DFT results

Formula, Symmetry, Method, Result, measured
Bi₄CsTe₆, No. 12, r2SCAN, calculated lowest direct bandgap 0.62 eV, band gap = 0.1 eV (approximate value)
BO₂Rb, No. 167, r2SCAN+rVV10, E_f -2.48 eV atom⁻¹, formation enthalpy = -971 kJ/mol (298 K)
CuSCN, Pbca, LAK, unit-cell edge length a 6.690 angstrom; cell parameter along the b axis 11.057 angstrom; c-axis lattice parameter 7.294 angstrom, "a = 6.662, b = 10.994, c = 7.224 Å (diffraction, on the paper's own axes)"
rhombohedral Br₃Cr, -, r2SCANh, unit-cell edge length a 6.381 angstrom; c-axis lattice parameter 19.215 angstrom, "a = 6.308, c = 18.35 Å (hexagonal axes)"